Simulation summary

When Y₂Ga(103) surface (#62) is calculated with r2SCAN+rVV10, the surface formation energy is 1.3 J m⁻².
When Co₅Al₄Ge (#123) is calculated with r²SCAN, the formation energy from the elements is -0.4 eV atom⁻¹.
When Sr₂PtAs₂ (#12) is calculated with the bands' velocities (r2SCAN, with PBEsol's spin-orbit correction), the plasma frequency (r2SCAN, with any SOC correction) is 2.37 eV.
When NbPt₂ (#71) is calculated with PBEsol, the compression modulus is 274 GPa.
We ran r²SCAN on Cu2Ta4O11 (C2/c) and found that its volume is 12 Å³/atom.
When hexagonal ZnSe is calculated with r2SCAN+rVV10, the volumetric mass density is 5.34 g/cm3, the E_hull (compound itself excluded from the hull) is -490 meV atom⁻¹ and the cohesive energy of the solid is 3.02 eV atom⁻¹. As measured, it has a density of 5.26 g/cm³ (wurtzite, 300 K). As measured, ZnSe (zincblende, F-43m) has a cohesive energy of 2.7 eV per atom.
When ZnTa2O6 (Imm2) is calculated with r2SCAN+rVV10, the G-modulus is 83 GPa and the Young modulus is 218 GPa.
When K₃In₄Bi₄ (#139) is calculated with LDA, the volume is 35 Å³/atom.
When the (11-20) surface of Hf3Ti2Al3 (R-3m) is calculated with r²SCAN, the work function φ is 4.3 eV.
When SrZrGeO₅ (#15) is calculated with r²SCAN, the high-frequency dielectric constant ε∞ is 3.60, the lowest optical phonon frequency at Γ is 52 cm-1, the top of the phonon spectrum at Γ with the LO–TO correction applied is 852 cm-1, the lowest IR-active phonon frequency is 53 cm-1 and the zero-frequency birefringence is 1.724.
We ran r2SCANh on BaZn₂O₃ (#71) (remark: without LO-TO splitting) and found that its highest optical phonon frequency at Γ is 562 cm-1.
When PbZr3O4F6 (Fm-3m) is calculated with r2SCAN with independent particles and HSE06's gap, the Abbe number (νd) is 40.9, the polarization anisotropy of the absorption onset is 0.00 eV, the ion-clamped dielectric constant within the independent-particle approximation (IPA) is 3.84, the theoretical maximum solar cell efficiency for a film 500 nm thick is 0.0 % and the optical absorption coefficient α at 589 nm is 0.00 per μm.
When Cs₄BaI₅ (#87) is calculated with r²SCAN, the volume is 55 Å³/atom.
We ran r2SCAN with the gap of HSE06, with independent particles on BaSrAuN (#63) and found that its extinction coefficient k of the film at 193 nm is 0.99 and its Re(ñ) of the film at 193 nm is 1.44.
When ZnCrF₅ (#15) is calculated with r2SCAN+U, the volumetric mass density is 4.15 g/cm3 and the E_hull (compound itself excluded from the hull) is 48 meV atom⁻¹.
When TiGe2O6 (C2/c) is calculated with r2SCAN+U, the volume is 13 Å³/atom.
When Zr3NbC (C2/m) is calculated with r²SCAN, the r2SCAN London penetration depth λL in the clean limit, including any SOC correction is 99 nm, the r2SCAN superconducting coherence length in the clean limit, including any spin-orbit correction is 375 nm, the λep⟨(ħω)²⟩ in r²SCAN, including any correction for spin–orbit coupling is 279 meV² and the logarithmic average phonon frequency ω_log in r2SCAN, including any spin-orbit correction is 17.3 meV.
When AgInGeSe₄ (#82) is calculated with r2SCAN+rVV10, the lattice thermal conductivity along the a axis at 300 K from the Boltzmann transport equation with r2SCAN is 2.35 W/(m K), the phonon thermal conductivity along b at 300 K from r²SCAN Boltzmann transport calculations is 2.35 W/(m K), the κL along c at 300 K (r2SCAN-BTE) is 2.14 W/(m K), the cutoff MFP giving half of the total lattice thermal conductivity at 300 K by the BTE with the r2SCAN meta-GGA is 79.9 nm, the isotropic average of the lattice thermal conductivity tensor at 300 K without isotopic disorder (phonon Boltzmann equation, r2SCAN meta-GGA) is 2.30 W/(m K) and the four-phonon scattering fraction for heat-carrying modes at 300 K from the Boltzmann transport equation with r2SCAN is 14.9 %.
We ran r2SCAN+U on double perovskite Ba₂LuTaO₆ and found that its compression modulus is 157 GPa.
We ran HSEsol on CuPt-ordered InGaSb2 (R3m) and found that its volume is 31 Å³/atom.
We ran r²SCAN on Sc₂Mo (#139) and found that its formation energy from the elements is 0.2 eV atom⁻¹.
We ran r2SCAN, with independent particles on Bi3Te2Se2 (R-3m) and found that its extinction coefficient k of the film at 193 nm is 1.04 and its Re(ñ) of the film at 193 nm is 0.85.
We ran r²SCAN on Cu₃ScSe₃ (#148) and found that its high-frequency dielectric constant ε∞ is 11.97, its lowest optical phonon frequency at Γ is 58 cm-1, its top of the phonon spectrum at Γ with the LO–TO correction applied is 265 cm-1 and its mean polar phonon frequency is 156 cm-1.
We ran G0W0 with spin-orbit coupling on MgNb₂O₆ (#62) and found that its calculated bandgap energy is 4.8 eV. Experimentally, MgNb2O6 (Pbcn) has an optical gap of 4.2 eV (single crystal, 15 K, optical absorption edge).